Computed values

| compound | symmetry | case | functional | remark | result | observed |
|---|---|---|---|---|---|---|
| AgCuAl | Ama2 | - | r2SCAN | - | average volume per atom 14.4 Å^3/atom | - |
| ordered Mg0.2Cd0.8Se0.2S0.8 | I-4, tetragonal | - | PET-OMAD-S+D3(BJ) (machine-learned potential) | - | θD^el 209.3 K | - |
| AgGeSeS2 | C2/m | - | LDA | - | DOS within ~0.2 eV of EF 0.580 states/eV per atom | - |
| ordered Zr0.5Hf0.5GeO4 | Immm, orthorhombic | at p = 5 GPa | optB88-vdW | - | average volume per atom 11.1 Å^3/atom | - |
| rhombohedral perovskite KNbO3 | - | (10-10)-plane biaxial strain: -0.5% | r2SCAN | - | average volume per atom 13.0 Å^3/atom | unstrained KNbO3 (P4mm): volume 12.98 Å³/atom (diffraction) |
| Sc2AgC | R-3m, rhombohedral | - | mBEEF | - | average volume per atom 17.4 Å^3/atom | - |
| B20 RuSi | - | -1% [110] uniaxial strain | HSE06 | - | mass density 8.389 g cm⁻³; mean nearest-neighbour (NN) spacing 2.360 Å; minimum first-shell coordination distance d_min of Si 2.355 Å; longest center-to-vertex distance in the Si coordination polyhedron 2.922 Å; average strain perpendicular to the loading direction 0.269 % | unstrained RuSi (FeSi type, P213): density 8.25 g/cm³ |
| ScLiS2 | R-3m, rhombohedral | - | LDA | - | calculated VBM–CBM gap 1.61 eV | - |
| Ca2MgPAs | Cmc21, orthorhombic | - | r²SCAN+D3(BJ) | doubtful: it includes the strain energy of another functional's geometry | enthalpy of formation -1.27 eV atom⁻¹ | - |
| PbTe | P63/mmc, hexagonal | -0.8% [11-20] uniaxial strain | r2SCAN | without LO-TO splitting | ω_max(Γ) 108 cm-1 | unstrained PbTe (Fm-3m): highest zone-centre phonon 31.69 cm⁻¹ (300 K, zone-centre TO phonon) |
| Mg3HgO4 | Imm2 | - | r2SCAN | - | enthalpy of formation -2.18 eV atom⁻¹ | - |
| TlSbTeO6 | P312, trigonal | (0001)-plane biaxial strain: -2% | HSEsol | - | calculated direct band gap 3.565 eV | - |
| Ga3Al3Te2SeS3 | P31m, trigonal | - | rVV10 | - | electron effective mass 0.18 m_0 | - |
| VNi5 | Cmmm | - | PBEsol | without LO-TO splitting | ω_max(Γ) 289 cm-1 | - |
| V6C3N2 | C2/m, monoclinic | cell parameters taken from Ti6C3N2 | r2SCAN | - | DOS within ~0.4 eV of EF 0.693 states/eV per atom | - |
| Mg2AuAlTe4 | I-42m, tetragonal | - | PET-OMAD-S (machine-learned potential) | - | average volume per atom 31.3 Å^3/atom | - |